Within MACE-MPA-0 (machine-learned potential), tetragonal BaCaHf$_2$O$_6$ [No. 121] is found to have a volume of 14.0 Å³ per atom. Within SevenNet-l3i5 (machine-learned potential), gallium(III) antimonide-I is found to have a volume of 29.3 Å³ per atom. Within PBE, orthorhombic Nb$_2$MnSi$_6$ [No. 21] is found to have a volume of 13.8 Å³ per atom. zircon-type scandium orthoarsenate [No. 141] was studied in PBEsol, where its volume equals 11.6 Å³ per atom. Within CHGNet 0.3.0 (machine-learned potential), tetragonal Sr$_2$MgMoO$_6$ (strontium magnesium molybdenum oxide) [No. 87] is found to have a volume of 12.8 Å³ per atom. Experiment gives Sr2MgMoO6 (P-1) a volume of 12.27 Å³/atom (diffraction). trigonal Cd$_2$SSe [No. 156] was studied in PBE, where its volume equals 27.9 Å³ per atom. stishovite (silicon dioxide) [No. 136] was studied in LDA, where its volume equals 7.7 Å³ per atom. Experiment gives SiO2 (P42/mnm) a volume of 7.77 Å³/atom (diffraction). Within PBEsol, rhombohedral Li$_2$TaNbO$_6$ [No. 148] is found to have a volume of 10.6 Å³ per atom. Within SevenNet-0 (machine-learned potential), monoclinic Li$_4$Mg$_2$SiGeO$_8$ [No. 6] is found to have a volume of 10.9 Å³ per atom. Within PET-OMAD-S+D3(BJ) (machine-learned potential), monoclinic Hf$_2$ZrS$_6$ [No. 12] is found to have a volume of 20.3 Å³ per atom. anti-Ruddlesden-Popper Sr$_4$Sb$_2$O [No. 139] was studied in PBEsol, where its volume equals 29.6 Å³ per atom. Within GFN1-xTB (tight binding), zinc-blende SiGe [No. 216] is found to have a volume of 23.1 Å³ per atom. Ga3AsN2 [Cmc21] was studied in r2SCAN, where its volume equals 14.4 Å³ per atom. trigonal Al$_6$SbAs$_5$ [No. 157] was studied in PBEsol, where its volume equals 23.9 Å³ per atom. tetragonal InHF$_2$ [No. 123] was studied in PBEsol, where its volume equals 16.6 Å³ per atom. rammelsbergite (NiAs2) [Pnnm] was studied in PBEsol, where its volume equals 16.0 Å³ per atom. In the lab, NiAs2 (Pnnm) shows a volume of 16.29 Å³/atom (diffraction). Within PET-MAD-S 1.6 (machine-learned potential), cubic Zr$_3$N$_4$ (trizirconium tetranitride) [No. 227] is found to have a volume of 13.6 Å³ per atom. Experimentally, Zr3N4 (I-43d) has a volume of 10.94 Å³/atom (diffraction). Within MACE-MPA-0 (machine-learned potential), CaMn2Se4 [Fd-3m] (remark: not the ground state) is found to have a volume of 25.2 Å³ per atom. tetragonal Pd$_4$S (tetrapalladium sulfide) [No. 114] was studied in LDA, where its volume equals 14.1 Å³ per atom. Within PBEsol, Au4Ag [P-1] is found to have a volume of 16.9 Å³ per atom. Within PBEsol, beta-niobium subcarbide is found to have a volume of 13.7 Å³ per atom. Within MEAM (force field), bct elemental silicon [No. 139] is found to have a volume of 20.8 Å³ per atom. In the lab, Si (Fd-3m) shows a volume of 20.02 Å³/atom (diffraction). Within PET-OMAD-S (machine-learned potential), wurtzite GaP [P63mc] is found to have a volume of 20.1 Å³ per atom. In experiments on GaP (F-43m), the volume is 20.24 Å³/atom (diffraction). cubic barium titanium oxide [No. 221] was studied in LDA, where its volume equals 12.3 Å³ per atom. Measurements on BaTiO3 (Pm-3m) find a volume of 13.14 Å³/atom (298 K, diffraction).